We ran DFT-r2SCAN on NbCo2Al (P4/mmm) and found that its net magnetic moment is 0.51 μB per atom. As measured, NbCo2Al (Fm-3m) has a saturation moment per atom of 0.3375 μB.
We ran PBE+D3(BJ) on tetragonal ordered Zn0.5Hg0.5I2 (P-4m2) (+2.4% isotropic strain within the (001) plane) and found that its energy relative to the unstrained cell is 3.610 meV/atom and its mean in-plane stress, positive in tension is 0.608 GPa.
When CoCu2Al (P2/m) is calculated with DFT-PBE (remark: without LO-TO splitting), the highest zone-center phonon frequency is 333 cm⁻¹.
When trigonal HfSnS4 (P-3m1) (+0.8% isotropic strain within the (0001) plane) is calculated with PBE+D3(BJ), the calculated smallest direct gap is 1.653 eV.
When cubic potassium hexabromoselenate (Fm-3m) is calculated with PET-MAD-S 1.6 (machine-learned potential), the formation energy is -1.14 eV per atom.
We ran DFT-PBEsol on β′-AgZn (-0.75% isotropic strain within the (001) plane) and found that its volume is 15.1 Å³ per atom. As measured, unstrained AgZn (Pm-3m) has a volume of 15.72 Å³/atom (diffraction).
When orthorhombic Ti4CN3 (Cmmm) ([001] axis strained uniaxially by +0.8%) is calculated with DFT-PBE, the lattice constant a is 6.026 Å, the lattice constant b is 8.536 Å, the lattice constant c is 3.041 Å, the density is 5.213 g/cm³, the mean distance to the nearest neighbour is 2.127 Å and the shortest distance from C to its first shell of neighbours is 2.113 Å.
When monoclinic ordered Sn0.25Ge0.125Si0.625 (Cm) is calculated with PET-OMat-S (machine-learned potential), the volume is 24.2 Å³ per atom.